ordered Sn$_{0.5}$Ge$_{0.5}$Se$_{0.5}$Te$_{0.5}$(11$\bar{2}$0) slab (space group R3m, #160), 6.3-Å-thick slab | HSEsol | E$_{vac}$ − E$_{CBM}$: 4.2 eV
Ag1 Na1 Se4 Y2 (space group P2/m, #10), neutral vacant Na site, 32 atoms per supercell | HSE06 | calculated max. energy gap near E$_F$: 2.540 eV | calculated E$_{gap}$ (HOMO-LUMO): 0.000 eV
Mg3Y2Sc (space group P4/mmm) | PET-OMAD-S (machine-learned potential) | bulk modulus B: 43 GPa
TiTa2VSi8 (space group C2), neutral Ta vacancy, 36-atom cell | LDA | DOS near E$_F$ (about ±0.4 eV): 0.428 states/eV per atom
PtAu4Cu5 (space group P4/mmm), (110) surface, 7.9 Å film | PBEsol | surface energy per unit area: 1.6 J/m²
La3RuIn (space group P63/mmc), (10-10) surface, 19.5 Å film | PBEsol | surface energy per unit area: 0.7 J/m²
fergusonite lanthanum niobate (space group C2/c, #15), substitutional Pb on the Nb site, 1 of 4 replaced | r2SCAN | calculated max. energy gap near E$_F$: 2.852 eV | calculated E$_{gap}$ (HOMO-LUMO): 0.000 eV [experiment: undoped LaNbO4 (monoclinic fergusonite, C2/c): band gap 4.35 eV (powder, UV-vis diffuse reflectance)]
CaRh2GaSi (space group I4mm), Sn substituting for Ga, 1 in 5 | PBEsol | DOS near E$_F$ (about ±0.4 eV): 0.389 states/eV per atom
Ti2V3Fe (space group R-3m), Nb substituting for Ti, 12.5% Nb | HSE06 | DOS near E$_F$ (about ±0.4 eV): 0.525 states/eV per atom
VW2B2 (space group P4/mbm), Ga substituting for B, 1 in 12 | HSE06 | DOS near E$_F$ (about ±0.4 eV): 0.328 states/eV per atom
Ag2 O4 Si1 Zn1 (space group Pc, #7) | r2SCAN+rVV10 | calculated max. energy gap near E$_F$: 1.014 eV | calculated E$_{gap}$ (HOMO-LUMO): 1.014 eV
Mg4La5Al (space group P4/mmm) | r2SCAN | mean atomic volume: 31 Å³/atom